First-principles data

crystal  symmetry  system  functional  remark  result  experiment
ReOF2  -  Mn substituting for Re in a sheet, 1 in 8  r²SCAN  doubtful  electron affinity 7.12 eV  -
Ti<sub>3</sub>Sn  Pm-3m  -  PBEsol+DMFT  -  largest persistent d-electron local moment in the paramagnet 0.370 μB; instantaneous d-shell moment (maximum over sites) 1.699 μB; effective mass enhancement 1.350  -
CV<sub>2</sub>  Pbcn  -  GGA-PBEsol  -  volume per atom 10.6 A^3/atom  volume 10.99 Å³/atom (diffraction)
Zr<sub>2</sub>VFe<sub>3</sub>(10-10)  P6<sub>3</sub>/mmc  4.3 Å slab  r²SCAN  doubtful  surface energy per unit area 2.21 J/m2  -
La<sub>4</sub>Pt  I4/m  neutral V<sub>La</sub> defect, periodic cell with 25 atoms  r²SCAN  -  near-Fermi-level density of states (DOS, window half-width ≈ 0.4 eV) 1.242 states/eV per atom  -
TiIrGe  P-6m2  Ga<sub>Ge</sub> defect, 1 in every 12 substituted  PET-OMat-S (machine-learned potential)  -  substitution energy 0.18 eV  -
SrZn<sub>2</sub>Al<sub>5</sub>  Immm  -  GGA-PBEsol  -  formation energy per atom -0.15 eV atom⁻¹  -
Cu<sub>3</sub>AsS<sub>4</sub>  P-43m  neutral K<sub>i</sub> defect, 32-atom host supercell, chemical potentials taken from the elemental phases  r²SCAN  -  defect formation enthalpy ΔH<sub>f</sub> 1.14 eV  -
Sc<sub>2</sub>Hf<sub>2</sub>Co<sub>3</sub>(0001)  R-3m  14.0 Å slab  HSE06  -  work function 2.96 eV  -
MgVO3  Cmcm  Mn substituting for V, 1 in 8  HSE06  -  calculated maximum bandgap in the neighbourhood of the Fermi energy 2.278 eV; calculated energy gap between occupied and unoccupied states 2.278 eV; cell spin magnetic moment 10 μB; largest single-site spin moment (m<sub>max</sub>) 3.201 μB  -
CuGa<sub>3</sub>P<sub>2</sub>Te<sub>2</sub>  P-4m2  -  HSE06  -  volume per atom 23.7 A^3/atom  -
LaCuO<sub>3</sub>  R-3c  vanadium-for-La substitution, 1 in every 8 substituted  GGA-PBEsol  -  near-Fermi-level density of states (DOS, window half-width ≈ 0.4 eV) 0.293 states/eV per atom  -
La<sub>4</sub>PdAg<sub>3</sub>(110)  P4/mmm  10.6 Å slab  AM05  doubtful  near-Fermi-level density of states (DOS, window half-width ≈ 0.2 eV) 1.067 states/eV per atom  -
SrCa3Zn  Cm  -  GGA-PBEsol  -  volume per atom 36.4 A^3/atom  -
AgAuHgO<sub>4</sub>  P-1  -  optB88-vdW  doubtful: it includes the strain energy of another functional's geometry  formation energy per atom -0.39 eV atom⁻¹  -
RuRhNi<sub>2</sub>(100)  I-4m2  3.6 Å slab  HSE12s  -  near-Fermi-level density of states (DOS, window half-width ≈ 0.2 eV) 0.746 states/eV per atom  -
Zr<sub>2</sub>Co<sub>2</sub>Al(010)  Immm  10.4 Å slab  r2SCAN+rVV10  -  near-Fermi-level density of states (DOS, window half-width ≈ 0.2 eV) 0.748 states/eV per atom  -
Ca<sub>2</sub>MnI<sub>6</sub>  -  Cu<sub>Mn</sub> defect in a sheet, 1 in every 4 substituted  GGA-PBEsol  doubtful: the moment doesn't fit the electron count, so bands are partly filled on this k-mesh  cell spin magnetic moment 15.84 μB; largest single-site spin moment (m<sub>max</sub>) 4.487 μB  -
In7AlP7As  Pm  neutral In vacancy (site 4 of 7), 32-atom cell, from the pure elements  r²SCAN  -  defect formation enthalpy ΔH<sub>f</sub> 4.45 eV  -
Hf<sub>12</sub>In<sub>3</sub>Ga  P4/mmm  neutral V<sub>Hf</sub> defect (site 2 of 5), periodic cell with 32 atoms  r²SCAN  -  near-Fermi-level density of states (DOS, window half-width ≈ 0.4 eV) 0.806 states/eV per atom  -
TiTe  Pnma  -  LDA  -  volume per atom 20.4 A^3/atom  TiTe (P63/mmc): volume 20.34 Å³/atom (diffraction)
ZrNbGa  P4/nmm  neutral Nb<sub>Zr</sub> defect, periodic cell with 24 atoms  r²SCAN  -  near-Fermi-level density of states (DOS, window half-width ≈ 0.4 eV) 0.732 states/eV per atom  -
TiSn<sub>3</sub>S<sub>8</sub>  P2/m  2D sheet, 1-layer-thick film  HSE06+D3  -  electron affinity 5.69 eV  -
RhGeO4  Cmmm  (100) surface, 12.6 Å film  r²SCAN  -  average nearest-neighbour interatomic distance 1.888 angstrom; geometric slab thickness excluding atomic radii 12.10 angstrom; minimum distance between any two atoms 1.767 angstrom  -
V<sub>3</sub>B<sub>2</sub>  P4/mbm  Sb<sub>V</sub> defect (12-fold site), 1 in every 18 substituted  GGA-PBEsol  -  near-Fermi-level density of states (DOS, window half-width ≈ 0.4 eV) 0.393 states/eV per atom  -
YBr3  -  neutral Br vacancy in a sheet, 32-atom cell  LDA  doubtful: the cell's symmetry or starting geometry may have kept it from a lower structure  work function 3.63 eV  -
HfZr<sub>2</sub>Pt<sub>4</sub>Sb<sub>4</sub>  I-42m  neutral V<sub>Sb</sub> defect (4-fold site), 33-atom host supercell, chemical potentials taken from the elemental phases  AM05  doubtful: it includes the strain energy of another functional's geometry  defect formation enthalpy ΔH<sub>f</sub> 4.33 eV  -
xifengite (Fe<sub>5</sub>Si<sub>3</sub>)  -  -  MS-PBEl  -  near-Fermi-level density of states (DOS, window half-width ≈ 0.4 eV) 0.618 states/eV per atom; DOS spin polarization near E<sub>F</sub> -45.07 %; largest single-site spin moment (m<sub>max</sub>) 2.079 μB  ordered moment 1.55 μB (D8_8 (Mn5Si3 type), for Fe, 0 K, 6g site)
1T-NbSe<sub>2</sub>  P-3m1  Ni<sub>Nb</sub> defect, with 11.1% nickel  rev-vdW-DF2  -  near-Fermi-level density of states (DOS, window half-width ≈ 0.4 eV) 0.539 states/eV per atom  -
MgCd<sub>2</sub>S<sub>3</sub>  Cm  neutral V<sub>Mg</sub> defect (site 2 of 2), periodic cell with 36 atoms  GGA-PBEsol  doubtful: the moment doesn't fit the electron count, so bands are partly filled on this k-mesh  cell spin magnetic moment 1.254 μB; largest single-site spin moment (m<sub>max</sub>) 0.190 μB  -
MgSc<sub>3</sub>In<sub>2</sub>(10-10)  P-3m1  12.9 Å slab  LDA  -  work function 3.74 eV  -
TaNbN<sub>2</sub>(10-10)  P-62m  14.6 Å slab  GGA-PBEsol  -  surface energy per unit area 3.33 J/m2  -